Calculated properties

DFT (PBEsol) run on CdS in R3m finished: mean atomic volume = 25 Å³ per atom [observed: CdS (F-43m): volume 24.81 Å³/atom (diffraction)]
r2SCAN0+SOC run on HP-Bi2O3 in P31c finished: theoretical minimum direct band gap = 3.704 eV [observed: Bi2O3 (β, tetragonal, P-421c): band gap 2.58 eV]
r2SCAN+SOC run on Ag2ZnSnSTe3 in Cm (remark: doubtful: it includes the strain energy of another functional's geometry) finished: formation enthalpy = -0.3 eV per atom
WC run on Cs2CdH4 in I4/mmm finished: C13 = 8.49 GPa, C33 = 30.18 GPa, C44 = 7.40 GPa, Poisson's ratio from the Hill-averaged bulk and shear moduli = 0.229, isotropic aggregate V_P = 2.698 km/s, v_t (polycrystal) = 1.599 km/s
HISS run on CdGaPSe in R3m finished: mean atomic volume = 24 Å³ per atom
PET-OMat-S (machine-learned potential) run on La2ZnCu in Amm2 (remark: without LO-TO splitting) finished: maximum zone-center phonon frequency (no LO-TO splitting) = 157 cm^-1
DFT (r2SCAN) run on TlCdInI6 in P312 finished: formation enthalpy = -0.8 eV per atom
PET-OMat-S (machine-learned potential) run on ScCuSe2 in Pnma finished: lowest zone-center optical phonon frequency (negative if imaginary) = 42.71 cm^-1, lattice thermal conductivity (κ_xx + κ_yy + κ_zz)/3 at 300 K = 1.210 W/mK, isotropic average of the lattice thermal conductivity tensor at 300 K in the absence of isotopic disorder = 1.213 W/mK
hybrid DFT (HSE06) run on Au2Mn in C2/m finished: magnetization M = 1.5 Bohr magnetons per atom [observed: Au2Mn (tetragonal, I4/mmm): saturation moment per atom 1.16 μB (in a saturating field, field-induced ferromagnetic state, extrapolated to infinite field and 0 K, magnetization)]
SevenNet-l3i5 (machine-learned potential) run on Ti2RhPtIn2 in P-6m2 finished: G_H = 20.13 GPa, Young's modulus (Voigt–Reuss–Hill average) = 57.63 GPa, C11 = 179.7 GPa, C12 = 156.8 GPa, C13 = 87.77 GPa, C33 = 237.8 GPa
hybrid DFT (HSE06) run on Ag2MgZnAs2 in P-4m2 finished: mean atomic volume = 20 Å³ per atom
DFT-LDA run on SrAu2 in Fd-3m finished: formation enthalpy = -0.6 eV per atom
DFT (PBEsol) run on HfZrCSe in P63mc finished: lowest zone-center optical phonon frequency (negative if imaginary) = 82.24 cm^-1
OFR2 run on Mg2Sc2N2SO in I4/mmm finished: effective mass of electrons = 0.29 mₑ
SevenNet-l3i5 (machine-learned potential) run on Mg3Sc2 in R-3m finished: C44 = 17.44 GPa, Poisson's ratio from the Hill-averaged bulk and shear moduli = 0.326, isotropic aggregate V_P = 5.321 km/s, v_t (polycrystal) = 2.704 km/s, Debye temperature from elastic wave velocities = 313.6 K
hybrid DFT (HSE06) run on In4Cu4BiSb3 in P-43m (remark: without LO-TO splitting) finished: maximum zone-center phonon frequency (no LO-TO splitting) = 150 cm^-1